BaAs₂ (space group Pc, No. 7); PBE; atomic volume 30.3 Å³/atom [observed: volume 28.99 Å³/atom (diffraction)]
U2B2N (space group P-6m2); r2SCAN; atomic volume 12.4 Å³/atom
CaEuTi2O6 (space group Cmmm); r2SCAN; atomic volume 11.5 Å³/atom
Sr3Fe2O5Cl2 (space group I4/mmm); r2SCAN+U+rVV10; atomic volume 15.3 Å³/atom [observed: volume 15.40 Å³/atom (diffraction)]